DFT-HSE06 gives CaCoZr2O6 (R-3) a calculated least direct gap of 4.42 eV.
r2SCANh gives CsAgIn2O4 (P-3m1) a calculated least direct gap of 3.07 eV, a calculated band gap with spin-orbit coupling of 2.11 eV, a density of 7.03 g/cm³ and an energy above competing phases of 54 meV/atom.
DFT-HSE06 predicts that KBaSrLaTi4O12 (Amm2) has a calculated least direct gap of 3.49 eV and a density of 5.38 g/cm³.
DFT-HSE06 predicts that YCu2O4 (C2/c) has a calculated least direct gap of 2.16 eV, a density of 6.13 g/cm³ and an energy above competing phases of 6 meV/atom.
DFT-HSE06 gives Cs2ZnSnSe4 (P42/mcm) a calculated least direct gap of 1.87 eV.
DFT-HSE06 predicts that α-silver aluminate has a calculated least direct gap of 4.16 eV, a calculated band gap with spin-orbit coupling of 2.83 eV, a density of 6.28 g/cm³ and an energy above competing phases of -32 meV/atom. Experimentally, it has a band gap of 3.2 eV (3-layer polytype, powder, diffuse reflectance).
r2SCAN+rVV10 gives Na3Ga3SiSe8 (P4/nbm) a calculated least direct gap of 2.05 eV.
DFT-HSE06 predicts that Ga2OSe2 (R-3m) has a calculated least direct gap of 2.80 eV and a calculated band gap with spin-orbit coupling of 2.66 eV.